Simulation summary

TiSi2, (001) film, about 9 Å thick, with Zr for the outermost Ti by PBE → calculated band gap 0.00 eV
lonsdaleite (carbon) (P6₃/mmc) by WC → calculated band gap 3.15 eV [measured: C (diamond, Fd-3m): band gap = 5.4 eV (0 K)]
Ga₂AlAs₃ (P3m1), (112̄0) facet, 4.1 Å slab by HSE06@PBE → calculated band gap 2.40 eV
germanium(II) telluride (Ibam) by HSE06 (remark: doubtful: the step to a band edge, which was taken from another method's bands, may not hold here) → calculated band gap 0.46 eV [measured: GeTe (amorphous): optical gap = 0.5 eV (300 K, photon energy where absorption coefficient is 100 cm-1, optical absorption)]
Ga4AlIn3N8 (R-3m) by PBE0@PBE → calculated band gap 2.08 eV
β-TaNO, (001) facet, 10.3 Å slab by HSE06@PBE → calculated band gap 3.12 eV [measured: bulk TaNO (P21/c): band gap = 2.4 eV]
Sn₂SeTe (R3̄m) by HSE06 (remark: doubtful: the step to a band edge, which was taken from another method's bands, may not hold here) → calculated band gap 0.00 eV
Al₃As₂Bi (I4̄m2), (100) facet, 6.2 Å slab by RPBE → calculated band gap 0.00 eV
InAlN2 (R3m), (11-20) surface, 8.3 Å film by LDA → calculated band gap 0.89 eV [measured: Al0.5In0.5N (alloy, wurtzite, P63mc): optical gap = 2.56 eV (film, sputtered on sapphire, degenerate n-type 10^20-10^21 cm-3, Burstein-Moss shifted)]
magnesium metastannate (C2/m) by revPBE → calculated band gap 2.09 eV [measured: MgSnO3 (phase not stated): optical gap = 3.38 eV (film, direct allowed, spray-deposited from 1:1 Mg:Sn solution, annealed at 500 C, Tauc plot)]
Sc₂AsPO₈ (I4̄m2) by PBE0 → calculated band gap 7.05 eV
BiSb₃SeTe₅ (P1) by PBE0 (remark: doubtful: the step to a band edge, which was taken from another method's bands, may not hold here) → calculated band gap 0.77 eV
B₃NP₂ (Imm2), (100) facet, 9.0 Å slab by HSE06@PBE → calculated band gap 1.98 eV
CrFeCoZn (F4̄3m) by PBEsol → calculated band gap 0.00 eV
CdHgZnSe3 (P3m1), (11-20) surface, 4.3 Å film by PBEsol → calculated band gap 1.85 eV
CsCl-type nickel monoaluminide, (110) facet, 12.1 Å slab by r2SCAN → calculated band gap 0.00 eV [measured: bulk NiAl (CsCl structure, Pm-3m): band gap = 0 eV (metallic, no gap)]
β-trigermanium tetranitride (P6₃/m) by HSE06@PBE → calculated band gap 3.28 eV
indium monoantimonide (Pmmn) by PBE → calculated band gap 0.00 eV [measured: InSb (ZnS type, F-43m): band gap = 0.17 eV (298 K)]
MgCd3O4 (Amm2), (010) surface, 4.3 Å film by HSE06 → calculated band gap 0.00 eV
InAlPAs (R3m), (112̄0) facet, 8.1 Å slab by PBE+D3(BJ) → calculated band gap 1.30 eV
Sc₂Y (R3̄m), (112̄0) facet, 6.7 Å slab by PBEsol → calculated band gap 0.00 eV
tetragonal zircon BiVO4 (I41/amd), (110) surface, 7.8 Å film by HSE06 → calculated band gap 3.46 eV
InAlO3 (R3c) by LDA → calculated band gap 2.45 eV
Rb₂PdC₂ (P3̄m1), (112̄0) facet, 8.0 Å slab by HSE06@PBE → calculated band gap 1.80 eV [measured: Rb2PdC2 (P-3m1): optical gap = 2.77 eV (at the absorption edge's inflection point, at an unstated temperature, by diffuse reflectance, on a powder)]
MoIr (R3̄m), (101̄0) facet, 5.5 Å slab by revPBE → calculated band gap 0.00 eV [measured: bulk MoIr (Pmma): band gap = 0 eV (a metal, no gap)]
PbSnTe₂ (R3̄m), (112̄0) facet, 4.6 Å slab by HSE06 → calculated band gap 1.39 eV
Si₃GeC₄ (P4̄3m) by GW (G0W0@PBE) → calculated band gap 2.38 eV
cobalt ditelluride (Pnnm), (010) facet, 12.4 Å slab by PBE → calculated band gap 0.00 eV [measured: bulk CoTe2 (Pnnm): band gap = 0 eV (a metal, no gap)]
Al₆SbP₂As₃ (Cm) by PBE → calculated band gap 1.29 eV
NaCl-type caesium fluoride, (110) facet, 17.1 Å slab by PBE+D3 (remark: doubtful) → calculated band gap 4.78 eV [measured: bulk CsF (Fm-3m): band gap = 9.9 eV]
rock-salt BaO (Fm-3m) by PBEsol → calculated band gap 2.03 eV [measured: band gap = 4.2 eV (single crystal)]
InGaAl₂N₄ (I4̄), (100) facet, 11.5 Å slab by rVV10 → calculated band gap 0.34 eV